Computed values

When Zn$_{4}$Se$_{2}$TeS (Pm) (superlattice, 1/1 stacking) is calculated with DFT-PBEsol, the cell volume per atom is 22.8 Å^3/atom.
We ran r2SCAN+D3(BJ) on WGe$_{2}$ (I4/mmm) and found that its cell volume per atom is 14.8 Å^3/atom.
We ran PBE+D3(BJ) on NbWS4 (P-6m2) and found that its cell volume per atom is 18.0 Å^3/atom.
We ran DFT-PBEsol on TiTaZr$_{2}$Si$_{4}$ (Pm) (superlattice, 1/1 stacking) and found that its cell volume per atom is 16.1 Å^3/atom.
We ran DFT-PBEsol on ordered In$_{0.5}$Ga$_{0.25}$Al$_{0.25}$As (Pmm2, No. 25) and found that its cell volume per atom is 25.3 Å^3/atom.
When B1 CsCl is calculated with DFT-r2SCAN, the cell volume per atom is 42.7 Å^3/atom. Measurements on it find a volume of 43.24 Å³/atom (diffraction).
We ran DFT-PBEsol on Ba$_{2}$AsPBr$_{2}$ (P1) (superlattice, 1/1 stacking) and found that its cell volume per atom is 32.4 Å^3/atom.
We ran MACE-MPA-0+D3(BJ) (machine-learned potential) on Ge$_{2}$SnSiO$_{8}$ (P1) (superlattice, 2/2 stacking) and found that its cell volume per atom is 15.7 Å^3/atom.
When ordered Zr$_{0.5}$Ti$_{0.5}$Cl$_{4}$ (P2) (superlattice, 1/1 stacking) is calculated with PBE+D3(BJ), the cell volume per atom is 25.9 Å^3/atom.
We ran MACE-MPA-0 (machine-learned potential) on HfScV2Al4Sb4 (C222) (1 + 1 superlattice) and found that its cell volume per atom is 19.4 Å^3/atom.
When NiSe (R3m) is calculated with DFT-r2SCAN, the cell volume per atom is 15.8 Å^3/atom. In the lab, NiSe (P63/mmc) shows a volume of 15.51 Å³/atom (diffraction).
We ran optB88-vdW on Pd$_{2}$LaSb$_{2}$ (P4/nmm) and found that its cell volume per atom is 24.0 Å^3/atom.
We ran DFT (LDA) on Pt$_{2}$SrBaAs$_{2}$ (P$\bar{3}$m1) (superlattice, 3/3 stacking) and found that its cell volume per atom is 23.8 Å^3/atom.
When Tl$_{2}$TeCl$_{6}$ (Fm$\bar{3}$m) is calculated with DFT (LDA), the cell volume per atom is 25.4 Å^3/atom. In the lab, it shows a volume of 28.68 Å³/atom (diffraction).
When Fe2Ni2Co (P4/m) (1 + 1 superlattice) is calculated with MEAM (force field), the cell volume per atom is 11.4 Å^3/atom.
When SnPbSTe (R3m) is calculated with DFT-PBEsol, the cell volume per atom is 28.2 Å^3/atom.
When Sn2SSe3 (P3m1) is calculated with DFT (LDA), the cell volume per atom is 23.8 Å^3/atom.
When Cd$_{2}$Cs$_{2}$Br$_{3}$Cl$_{3}$ (R$\bar{3}$m) (superlattice, 1/1 stacking) is calculated with DFT-r2SCAN, the cell volume per atom is 31.6 Å^3/atom.
When CuAu-ordered GaInP2 (P-4m2) is calculated with GFN1-xTB (tight binding), the cell volume per atom is 24.1 Å^3/atom.
We ran SevenNet-0 (machine-learned potential) on PdPtFe$_{2}$ (Pmmm) and found that its cell volume per atom is 13.8 Å^3/atom.
We ran PBEsol+D3(BJ) on Au$_{2}$NaKRb$_{4}$O$_{2}$ (P4/mmm) (superlattice, 1/1 stacking) and found that its cell volume per atom is 27.5 Å^3/atom.
When CuPt-ordered Ga$_{0.5}$Al$_{0.5}$As (R3m) is calculated with DFT-PBE, the cell volume per atom is 23.8 Å^3/atom.
When GaInO$_{3}$ (R3c) is calculated with SevenNet-l3i5 (machine-learned potential), the cell volume per atom is 11.5 Å^3/atom. When GaInO3 (P63/mmc) is measured, the volume is 11.42 Å³/atom (diffraction).
We ran PET-OMat-S (machine-learned potential) on ordered NiSb$_{0.5}$As$_{0.5}$ (P$\bar{6}$m2) and found that its cell volume per atom is 16.0 Å^3/atom.